- BaSb₂Se₄ in P2₁/c, point defect Co(Sb), reduced coordinates (0.4, 0.03, 0.59), position 4e: r²SCAN+rVV10 with HSE06 band edges luminescence band width at room temperature for capture of an electron by the defect with charge 0 0.43 eV
- tetragonal scheelite BiVO₄ in I4₁/a, point defect F(O): r²SCAN with HSE06 band edges zero-phonon line for hole capture in charge state 0 2.19 eV, reorganisation energy λ for hole capture by a centre of charge 0 0.82 eV, mean phonon energy E_ph for capture of a hole by the 0 charge state 72 meV, classical NMP hole-capture barrier (initial charge state 0) 0.57 eV, vertical emission energy for radiative hole capture by the 0 state 1.37 eV, 300 K emission peak width (FWHM) for capture of a VBM hole by the 0 charge state 0.61 eV
- orthorhombic Si₂N₂O, Alᵢ migration, q = +3: RPA+ on r²SCAN's orbitals (remark: this method missed its lab check) E_m along [0 0 1] 0.80 eV
- Sr₃B₂S₆ in C2/c, small electron polaron: r²SCAN polaron stabilization energy 0.20 eV, level depth from the CBM (E_CBM − E) 0.98 eV, strain energy of the distorted lattice 0.78 eV, activation energy for hopping 0.07 eV
- SnSb₂Te₄(101̄10) slab in R3̄m, Te-terminated, with Sb beneath: r²SCAN+rVV10 E_surf 0.33 J m-2
- SrAl4O7 in C2/c, neutral Al vacancy, site 8f at 0.12 0.44 0.77, Al-rich: r²SCAN formation enthalpy 12.60 eV
- fergusonite YNbO4 in C2/c, Y vacancy: r²SCAN with HSE06 band edges (remark: further charges may be stable) E(0/3-) - E_VBM 1.35 eV, E_CBM - E(0/3-) 3.89 eV
- Ag₂CuPS₄(112) slab in I4̄, S-terminated, with 2 S beneath and, on the other side, S-terminated, with Ag₂CuP beneath: r²SCAN γ_avg 0.36 J m-2, tensile surface stress averaged over both faces and all in-plane directions 0.3 N/m
- Ag₃VSe₃S(101̄1) slab in R3m, terminated by half a plane of Ag, with Se beneath, from the bulk band edges: r²SCAN+rVV10 EA 3.43 eV
- α-LaB₃O₆, point defect Cl(O), Wyck. 8f, x/a = 0.2, y/b = 0.42, z/c = 0.5: DD-RSH-CAM E(1+/1-) - E_VBM 6.43 eV, E_CBM - E(1+/1-) 3.20 eV
- CrVO4-type InPO₄(111) slab, terminated by half a plane of In, with O beneath, from the bulk band edges: HSE EA 4.80 eV
- SrCa4P8 in C2/m, O on P's site, site 8j at 0.22 0.35 0.73: r²SCAN with HSE06 band edges luminescence band width at room temperature for capture of an electron by the defect with charge 0 0.39 eV
- InSiTe₃ in P3̄1m, point defect Sb(Te): r²SCAN+rVV10 with HSE06 band edges unpaired-electron count n_unp at a net charge of +1 0.00, unpaired-electron count n_unp at a net charge of 0 1, unpaired-electron count n_unp at a net charge of -1 0.00
- titanium tin oxide Ti₂SnO₆ in P3̄1m, point defect v(Sn): HSE (remark: further charges may be stable) E(2+/1+) - E_VBM 0.36 eV, E_CBM - E(2+/1+) 3.12 eV, E(1+/0) - E_VBM 1.13 eV, E_CBM - E(1+/0) 2.34 eV, E(0/4-) - E_VBM 1.39 eV, E_CBM - E(0/4-) 2.09 eV
- SrLaGaS4 in P21/m, (011) surface, ending in S over Sr, from the bulk band edges: r²SCAN+rVV10 ionisation energy 5.04 eV
- NaHSeO₄(102̄) slab in P2₁/c, terminated by half a plane of O, with H beneath: r²SCAN E_surf 0.17 J m-2
- 211 MAX phase Cr₂AlC(101̄0) slab, terminated by Al (out of Cr₂Al), with 2 Cr (out of Cr₂Al), 2 C, Cr₂Al, Cr₂Al and 2 C beneath: r²SCAN magnetic moment within the atomic spheres of the uppermost Cr atoms 2.01 μ_B
- Y₂Si₂O₇ in P2₁/m, point defect P(Si), Wyckoff site 2e at 0.71, 0.25, 0.13, growth conditions giving the lowest defect formation energy: r²SCAN with HSE06 band edges defect formation energy with E_F halfway between the VBM and CBM 0.18 eV
- diamond cubic Si in Fd-3m, interstitial Pt, in the growth that favours it most: r²SCAN with HSE06 band edges (remark: further charges may be stable) defect formation energy with E_F halfway between the VBM and CBM 2.49 eV
- Cs₂PdI₂Br₄(100) slab in I4/mmm, terminated by 2 Br, with Cs₂PdI₂ beneath: r²SCAN+rVV10 mean in-plane tensile surface stress 0.1 N/m
- A-site-ordered perovskite SrCu₃Fe₄O₁₂(100) slab, terminated by 4 O, with 4 Fe beneath and, on the other side, SrCu₃O₄-terminated, with 4 O beneath: r²SCAN γ_avg 1.21 J m-2, tensile surface stress averaged over both faces and all in-plane directions 0.9 N/m
- barium strontium oxide BaSr₂O₃ in Immm, (001) face, terminated by half a plane of BaO, with Sr beneath: r²SCAN filled surface-state level above E_v 0.12 eV, energy separation of unfilled surface states below the conduction-band bottom 0.41 eV, mean in-plane tensile surface stress 0.7 N/m
- BiCdS2Br in C2/m, Bi vacancy: r²SCAN with HSE06 band edges no-phonon line energy for electron trapping by the defect in charge state -2 1.45 eV, reorganisation energy λ for electron capture by a centre of charge -2 0.91 eV, mean phonon energy of the q → q − 1 electron-capture transition with q = -2 18 meV, HR factor S, lower limit (e⁻ capture, charge state -2) 50.5, classical NMP barrier (e⁻ capture, initial charge state -2) 0.08 eV, vertical emission energy for radiative electron capture by the -2 state 0.54 eV
- Zn₀.₆₂₅Ni₀.₃₇₅WO₄ in P2/c, random mixed crystal: r²SCAN+U average Ni–O bond length 2.07 angstrom, average Zn–O bond length 2.10 angstrom
- CuI in P-3m1, (01-11) surface, ending in Cu over I, from the bulk band edges: HSE ionisation energy 5.81 eV; vs lab value: CuI (F-43m): ionisation energy 6 eV (photoemission threshold)
- nickel gold fluoride NiAu₂F₈ in P2₁/c, (001) face, F-terminated, with F and Au beneath: r²SCAN+U filled surface-state level above E_v 0.96 eV, mean in-plane tensile surface stress 0.4 N/m
- BaSb₂O₆ in P3̄1m: r²SCAN distance to the convex hull 0.0 meV atom⁻¹, cohesive energy of the solid 4.76 eV atom⁻¹, mass density 5.56 g/cm^3, formation enthalpy with spin-orbit coupling -2.067 eV atom⁻¹
- Cd₂Zn₂Te₃Se(111̄) slab in C2, CdTe-terminated, with ZnTe beneath, from the bulk band edges: HSE EA 4.03 eV
- calcium iron oxide CaFe₄O₆ in Cmcm: r²SCAN+U atomic volume 10.6 Å³/atom; vs lab value: volume 10.61 Å³/atom (diffraction)
- NASICON-type RbZr₂(PO₄)₃, point defect Hᵢ: HSE E(1+/1-) - E_VBM 4.44 eV, E_CBM - E(1+/1-) 1.88 eV
- K2NiF4-type Ca2SiO4 in I4/mmm, (001) surface, ending in O over Ca: r²SCAN E_surf 0.90 J m-2
- Na₂B₁₂I₁₂ in P1̄: r²SCAN+rVV10 E_f -0.41 eV atom⁻¹